crystal & symmetry & system & observed & functional & remark & T_N from exchange constants fitted to HSE06 energies of spin configurations [K] \\
\hline
orthorhombic Fe$_{2}$BaS$_{4}$ & Cccm & - & - & HSE06 fit to orders, Monte Carlo & classical, and 781 K with the quantum factor & 558 \\
tetragonal MnLiSb & P4/nmm & - & - & HSE06 fit to orders, Monte Carlo & classical, and 444 K with the quantum factor & 309 \\
monoclinic CoF$_{3}$ & C2/c & - & CoF3 (R-3c): Néel temperature = 460 K & HSE06 fit to orders, Monte Carlo & classical, and 475 K with the quantum factor & 317 \\
tetragonal V$_{2}$AlO$_{4}$ & I4$_{1}$/amd & transition: Néel & - & HSE06 fit to orders, Monte Carlo & - & 294 \\
VO & Cmcm & transition: Néel & - & HSE06 fit to orders, Monte Carlo & from a model that lacks a coupling along its rows & 903 \\
orthorhombic Fe$_{2}$O$_{5}$ & Imm2 & transition: Néel & - & HSE06 fit to orders, Monte Carlo & - & 248 \\
trigonal Mo$_{4}$Cr$_{2}$O$_{9}$ & P$\bar{3}$c1 & transition: Néel & - & HSE06 fit to orders, Monte Carlo & - & 1038 \\
rhombohedral MnLiF$_{3}$ & R3c & transition: Néel & - & HSE06 fit to orders, Monte Carlo & - & 46 \\
monoclinic V$_{2}$Fe$_{3}$CoO$_{10}$ & C2 & transition: Néel & - & HSE06 fit to orders, Monte Carlo & - & 238 \\
W2O5 & Cmcm & transition: Néel & - & HSE06 fit to orders, Monte Carlo & - & 65 \\
monoclinic RuCrBaH$_{6}$ & Cc & transition: Néel & - & HSE06 fit to orders, Monte Carlo & - & 67 \\
tetragonal MnKSb & P4/nmm & - & - & HSE06 fit to orders, Monte Carlo & classical, and 325 K with the quantum factor & 232 \\
orthoferrite FeTmO$_{3}$ & - & - & Néel temperature = 632 K (orthorhombic, Fe sublattice ordering, hydrothermal sample) & HSE06 fit to orders, Monte Carlo & classical, and 673 K with the quantum factor & 481 \\
calcite-type FeBO$_{3}$ & R$\bar{3}$c & - & Néel temperature = 348 K (single crystal, approximate) & HSE06 fit to orders, Monte Carlo & classical, and 377 K with the quantum factor & 269 \\
tetragonal FeYCaO$_{4}$ & P4/nmm & - & - & HSE06 fit to orders, Monte Carlo & classical, and 524 K with the quantum factor & 375 \\
trigonal IrGa$_{2}$O$_{6}$ & P321 & transition: Néel & - & HSE06 fit to orders, Monte Carlo & - & 95 \\
orthorhombic FeAgRbF$_{6}$ & Pnma & couplings: orders-hse06, transition: Néel, kelvin: 300 & - & HSE06 fit to orders, Monte Carlo & classical, and 684 K with the quantum factor & 295 \\
alpha-NiS & - & transition: Néel & Néel temperature = 265 K (B8 (NiAs type), single crystal, coincides with semiconductor-metal transition) & HSE06 fit to orders, Monte Carlo & - & 756 \\
BaTmFe2O5 & Pmma & couplings: orders-hse06, transition: Néel, kelvin: 300 & - & HSE06 fit to orders, Monte Carlo & classical, and 581 K with the quantum factor & 404 \\
monoclinic Cu$_{2}$NaO$_{2}$ & C2/m & transition: Néel & Cu2NaO2 (Pnma): Néel temperature = 13.4 K (single crystal, specific heat) & HSE06 fit to orders, Monte Carlo & - & 13 \\
tetragonal NiCuO$_{2}$ & I4$_{1}$/amd & transition: Néel & - & HSE06 fit to orders, Monte Carlo & - & 246 \\
orthorhombic VAlBO$_{4}$ & Pnma & transition: Néel & - & HSE06 fit to orders, Monte Carlo & - & 51 \\
YMnSiO5 & #15 & transition: Néel & - & HSE06 fit to orders, Monte Carlo & - & 8 \\
Cr2UO6 & P-31m & transition: Néel & - & HSE06 fit to orders, Monte Carlo & - & 89 \\
rhombohedral VFeO$_{3}$ & R3c & transition: Néel & VFeO3 (corundum, R-3c): Néel temperature = 446 K & HSE06 fit to orders, Monte Carlo & - & 407 \\
monoclinic TiFeO$_{3}$F & Cc & transition: Néel & - & HSE06 fit to orders, Monte Carlo & - & 247 \\
Fe2TcO5 & P-3c1 & couplings: orders-hse06, transition: Néel, kelvin: 300 & - & HSE06 fit to orders, Monte Carlo & classical, and 937 K with the quantum factor & 625 \\
orthorhombic ZnMn$_{2}$As$_{2}$ & Ibam & - & - & HSE06 fit to orders, Monte Carlo & classical, and 659 K with the quantum factor & 471 \\
monoclinic Fe$_{3}$O$_{2}$F$_{5}$ & P2$_{1}$/c & transition: Néel & - & HSE06 fit to orders, Monte Carlo & - & 296 \\
tetragonal TaMn$_{2}$Ba$_{4}$SbO$_{11}$F & I4$_{1}$md & transition: Néel & - & HSE06 fit to orders, Monte Carlo & - & 77 \\